Rb2LiIrBr6 in P-3m1, #164 | HSEsol | magnetic moment per atom: 0.00 μB per atom
Tl2PbBr4 in Cc, #9 | r²SCAN+rVV10 | E_form: -0.99 eV per atom
RbGd3S5 in Cmcm, #63 | GGA-PBE | magnetic moment per atom: 0.00 μB per atom
Cu2TiGa in Fm-3m | r²SCAN | ρ: 7.67 g/cc | energy relative to competing phases: 19 meV/atom | atomization energy per atom: 4.09 eV per atom | density of states at the Fermi energy: 0.39 per eV per atom
RbSrCl3 in Pnma, #62 | DD-r²SCANH with spin-orbit coupling | DD-r²SCANH direct–fundamental gap difference E_g,dir − E_g: 0.00 eV
CoNi3Ga in Cmmm, #65 | r²SCAN | magnetic moment per atom: 0.61 μB per atom
thortveitite-type Cu2As2O7 | vdW-DF3-opt2 | ρ: 4.68 g/cc | energy relative to competing phases: 32 meV/atom; vs observed: Cu2As2O7 (monoclinic): density 4.67 g/cm³
elpasolite Rb2NaYF6 | HSE | calculated direct band gap: 8.96 eV
NaTaS2 in P6_3/mmc, #194 | HSE | calculated band gap: 1.06 eV
MnVO3(SO4) in P2_1, #4 | r²SCAN+rVV10 (remark: the magnetic order is undecided) | magnetic moment per atom: 0.40 μB per atom
K3Au3P2 in R-3m, #166 | GGA-PBE | magnetic moment per atom: 0.00 μB per atom
Li2PdF6 in P4_2/mnm, #136 | r²SCAN+rVV10 | mean atomic volume: 10.4 Å3/atom; vs observed: Li2PdF6 (P21/c): volume 10.73 Å³/atom (diffraction)
Li2PbO2 in C2/c, #15 | r²SCAN | magnetic moment per atom: 0.00 μB per atom
MgNiS4 in P2_1/c, #14 | r²SCAN | mean atomic volume: 17.5 Å3/atom
Mg2H3(BH4) in C2 | HSE | calculated band gap: 4.49 eV
SrP2 in P2_1/c, #14 | r²SCAN | ρ: 3.38 g/cc | energy relative to competing phases: -1 meV/atom | atomization energy per atom: 3.81 eV per atom
KCoO2 in P3121 | r²SCAN linear response, mean field | T_N^MFA (linear response): 899 K
Sr2MgP2 in Pnma | r²SCAN | mean atomic volume: 27.3 Å3/atom
BaSiB2O6 in P1, #1 | DD-r²SCANH with spin-orbit coupling | calculated band gap: 9.52 eV
Tl2Ba3O5Br2 in I4/mmm, #139 | HSE | calculated direct band gap: 1.69 eV | ρ: 6.97 g/cc | energy relative to competing phases: 23 meV/atom
Cs4KAuSn4 in I-4, #82 | r²SCAN | E_form: -0.25 eV per atom
AgScSe2 in P-3m1 | r²SCAN+rVV10 | ρ: 6.02 g/cc | atomization energy per atom: 4.48 eV per atom; vs observed: AgScSe2 (orthorhombic, AgErSe2 type, P212121): density 5.33 g/cm³ (X-ray density)
Rb2KFeF6 in Fm-3m | PBE0 | magnetic moment per atom: 0.00 μB per atom
double perovskite Sr2InOsO6 | r²SCAN | highest magnetic moment on any atom: 1.38 Bohr magnetons | net magnetization: 0.00 T | energy gain of the FM state over the most stable alternative spin configuration: -16 meV per magnetic atom; vs observed: ordered moment 1.77 μB (for Os, by neutron diffraction)
WF3 in Fd-3m, #227 | r²SCAN+U | highest magnetic moment on any atom: 1.52 Bohr magnetons | net magnetization: 0.00 T | energy gain of the FM state over the most stable alternative spin configuration: -20 meV per magnetic atom
Heusler ErPd2Sn | GGA-PBE (remark: 4f levels left out) | calculated band gap: 0.00 eV; vs observed: band gap 0 eV (a metal, no gap)
CsCoO2 in Pna2_1, #33, double counting: following, kelvin: 600 | PBEsol+DMFT at 600 K, paramagnetic | paramagnetic DMFT band gap: 2.1 eV | maximum single-axis long-lived local moment of the paramagnetic phase from DMFT: 3.6 Bohr magnetons | maximum DMFT instantaneous local moment √⟨m_z²⟩: 3.66 Bohr magnetons
Ac2CdTe4 in Fd-3m, #227 | r²SCAN+rVV10 | E_form: -1.38 eV per atom
Li2GaAlSe4 in I-4 | HSEsol | magnetic moment per atom: 0.00 μB per atom
Fe2As in P4/nmm, #129 | r²SCAN | highest magnetic moment on any atom: 2.94 Bohr magnetons | net magnetization: 0.00 T | absolute DOS spin polarization at E_F: 0.0 % | energy gain of the FM state over the most stable alternative spin configuration: -5 meV per magnetic atom; vs observed: ordered moment 1.28 μB (Cu2Sb type, for Fe, site M(I))
CaIn2O4 in Fd-3m, #227 | r²SCAN+rVV10 | K_0: 140 GPa
CsCuF4 in P4/mmm, #123 | HSE | magnetic moment per atom: 0.00 μB per atom